Crystal & Space group & Case & Functional & Remark & Result & experimental value \\
\hline
YSc$_2$InN$_4$ (yttrium scandium indium nitride) & Pmm2 & +1% biaxial strain in the (010) plane & DFT (r2SCAN) & - & calculated E$_g$^dir 1.113 eV & - \\
LaYIr$_4$ intermetallic & F$\bar{4}$3m & - & DFT-PBEsol & doubtful & electrical resistivity at 300 K 76 μΩ-cm & - \\
ZrZnGe$_2$ (zirconium zinc germanide) & P4/nmm & - & DFT (r2SCAN) & - & phonon-induced electrical resistivity parallel to the basal plane at room temperature 19.38 μΩ-cm; phonon-limited electrical resistivity ρ$_c$ at room temperature 81.36 μΩ-cm; λ$_e$-ph 0.156; electron mean free path (EMFP) at room temperature 18.81 nm & - \\
Hf$_2$GeSiO$_8$ & Cmm2 & - & DFT-PBEsol & - & calculated VBM–CBM gap 2.7 eV & - \\
Hf$_2$Si$_3$C$_5$ & I$\bar{4}$m2 & - & hybrid DFT (HSE06) & - & volume 12 Å³/atom & - \\
Pd2AgSn & Fm-3m & - & DFT (LDA) & - & volume 16 Å³/atom & - \\
Hf$_6$Ga$_2$C (hafnium gallium carbide) & P4/mmm & - & MACE-MPA-0 (machine-learned potential) & - & bulk modulus B$_0$ 138 GPa & - \\
Cu$_2$CrS$_4$ (copper chromium sulfide) & P$\bar{4}$2m & - & PBEsol+SOC & - & calculated VBM–CBM gap 0.2 eV & - \\
trilithium niobate & I4/mmm & at 6 GPa & hybrid DFT (HSE06) & - & volume 8 Å³/atom & Li3NbO4 (C2/m) at ambient pressure: volume 9.48 Å³/atom (300 K, diffraction) \\
CdZn$_5$Se$_6$ (cadmium zinc selenide) & P3m1 & - & DFT-PBEsol & - & min. optical phonon freq. at Γ (imag. as negative) 27.65 1/cm & - \\
aluminium oxide & Cmc2$_1$ & +2% biaxial strain in the (001) plane & PET-OMat-S (machine-learned potential) & - & directionally averaged lattice thermal conductivity κ$_L$ at room temperature 35.24 W/m·K; mean phonon thermal conductivity κ$_{ph}$ at room temperature, excluding phonon-isotope scattering 35.31 W/m·K & unstrained Al2O3 (hexagonal, R-3c): thermal conductivity 30 W/(m K) \\
SrCdS2O8 & P-3m1 & - & hybrid DFT (HSE06) & - & volume 15 Å³/atom & - \\